[HSE06] Tl3AsS4 (space group Pnma): calculated smallest direct band-gap energy Eg,dir = 2.75 eV; vs observed: band gap 1.8 eV
[DD-r²SCANH with spin-orbit coupling] cubic Ag2MoO4, using the r²SCAN-relaxed structure: calculated smallest direct band-gap energy Eg,dir = 4.18 eV; vs observed: optical gap 3.38 eV (the highest of five samples, the lowest being 3.30 eV, at an unstated temperature, by diffuse reflectance, on a powder)
[rev-vdW-DF2] CuCd(SeO3)2 (space group P21/c): calculated smallest direct band-gap energy Eg,dir = 0.86 eV
[DD-r²SCANH with spin-orbit coupling] KTaO3 (space group Pm-3m), using the r²SCAN-relaxed structure: calculated smallest direct band-gap energy Eg,dir = 4.69 eV; vs observed: smallest direct gap 4.35 eV (single crystal, spectroscopic ellipsometry)
[HSE06, corrected for spin-orbit coupling] Pb4Ga4GeS12 (space group P-421c): calculated smallest direct band-gap energy Eg,dir = 3.03 eV; vs observed: band gap 2.35 eV (optical spectrum)
[B3LYP] chalcopyrite CdSiP2: calculated smallest direct band-gap energy Eg,dir = 2.67 eV; vs observed: smallest direct gap 2.75 eV (chalcopyrite, 300 K, A, B, C transitions unresolved, electroreflectance)
[HSE06+D3] BeAlSiO4(OH) (space group P21/c): calculated smallest direct band-gap energy Eg,dir = 7.83 eV
[HSE06, corrected for spin-orbit coupling] Ba2SmInTe5 (space group Cmc21) (remark: 4f levels left out): calculated smallest direct band-gap energy Eg,dir = 1.19 eV
[r²SCAN0] Be3Mn4Si3O12S (space group P-43n): calculated smallest direct band-gap energy Eg,dir = 5.87 eV
[PBEsol] wurtzite CdSe (space group P63mc): calculated smallest direct band-gap energy Eg,dir = 0.53 eV; vs observed: band gap 1.73 eV (wurtzite)
[PBE0] EuZnGeS4 (space group Fddd): calculated smallest direct band-gap energy Eg,dir = 1.99 eV; vs observed: EuZnGeS4 (orthorhombic, Fdd2): band gap 2.26 eV (single crystal)
[revPBE] NaAsSe2 (space group Pbca): calculated smallest direct band-gap energy Eg,dir = 1.34 eV; vs observed: NaAsSe2 (Pc): band gap 1.75 eV (powder, optical absorption edge)
[G0W0@r²SCAN, plus r²SCAN's shift by spin-orbit coupling] KSbSe2 (space group P-1), r2SCAN+rVV10 optimized structure: calculated smallest direct band-gap energy Eg,dir = 2.45 eV
[LC-ωPBE] Cs2PdSe8 (space group I41/acd), on the r2SCAN+rVV10 structure: calculated smallest direct band-gap energy Eg,dir = 6.81 eV
[r²SCANh] spinel Ge3N4: calculated smallest direct band-gap energy Eg,dir = 3.48 eV
[HSE06+D3] HgF (space group I4/mmm): calculated smallest direct band-gap energy Eg,dir = 3.78 eV